{"formula": "SnTe2 (tin ditelluride)", "sg": "P63mc, hexagonal", "xc": "DFT-LDA", "volume [Å^3/atom]": 29.3}
{"formula": "Y3ScO6", "sg": "R-3, rhombohedral", "xc": "hybrid DFT (HSE06)", "volume [Å^3/atom]": 14.0}
{"formula": "BeMg3S4", "sg": "P-43m, cubic", "xc": "DFT (PBEsol)", "volume [Å^3/atom]": 20.2}
{"formula": "CoNiAu2Sn8", "sg": "Pmmm, orthorhombic", "xc": "DFT (r2SCAN)", "volume [Å^3/atom]": 22.4}
{"formula": "Mg2Hf7O16", "sg": "R-3, rhombohedral", "xc": "DFT (PBEsol)", "volume [Å^3/atom]": 11.6}
{"formula": "SbInPAs", "sg": "R3m, rhombohedral", "case": "at 1 GPa", "xc": "r2SCAN+rVV10", "volume [Å^3/atom]": 29.2}
{"formula": "SrMgYTaO6", "sg": "F-43m, cubic", "xc": "DFT (PBEsol)", "volume [Å^3/atom]": 12.2}
{"formula": "Ta2MoPt", "sg": "P4/mmm", "xc": "GAM", "volume [Å^3/atom]": 16.9}
{"formula": "CoNi3Si8", "sg": "Cmmm", "case": "+0.75% biaxial strain in the (010) plane", "xc": "GFN1-xTB (tight binding)", "volume [Å^3/atom]": 14.6}
{"formula": "MgPb2Zn3Te6", "sg": "Pmm2, orthorhombic", "xc": "PET-OMat-S (machine-learned potential)", "volume [Å^3/atom]": 36.0}
{"formula": "NpNi2Si2", "sg": "I4/mmm, tetragonal", "case": "+1.5% biaxial strain parallel to (110)", "xc": "SevenNet-0 (machine-learned potential)", "volume [Å^3/atom]": 14.8}
{"formula": "A15 Nb3Pt", "sg": "Pm-3n", "case": "-1% biaxial strain in the (110) plane", "xc": "PET-OMat-S (machine-learned potential)", "volume [Å^3/atom]": 17.4, "lab value": "unstrained Nb3Pt (Pm-3n): volume 16.96 Å³/atom (diffraction)"}